Calculations on Sb2OF4 (Imm2, No. 44) with HSE06 yield a computed minimum direct energy gap of 5.62 eV.
Calculations on Ga4GeSiTe2 (P-42c, No. 112) with r2SCAN yield an E_f of -0.21 eV/atom.
Calculations on Cs2PaTaO6 (Fm-3m, No. 225) with r2SCAN yield a ρ_calc of 8.27 g/cc, a decomposition energy (negative if stable) of 89 meV/atom and a cohesive energy (E_coh) of 6.26 eV/atom.
As measured, CaZnOS (P63mc) has a band gap of 3.7 eV (experimental value quoted from Sambrook et al. 2007). With HSE06, we obtain for CaZnOS (P63mc, No. 186) a computed minimum direct energy gap of 4.11 eV.
Calculations on Ba3Rh4 (Immm, No. 71) with r2SCAN yield an atomic volume of 28.0 A^3/atom.
Calculations on LiSr2ReN4 (P21/m, No. 11) with r2SCAN+rVV10 yield a net spin moment of 0.00 μB/atom.
With phonons alone in r2SCAN, at 300 K, we obtain for LaRu2Si2 (I4/mmm, No. 139) an electronic mean free path ℓ at room temperature calculated with r²SCAN of 10.5 nm.
With r2SCAN, we obtain for Rb2(N3)Br (Pmc21, No. 26) a ρ_calc of 3.31 g/cc, a decomposition energy (negative if stable) of 21 meV/atom and a cohesive energy (E_coh) of 3.63 eV/atom.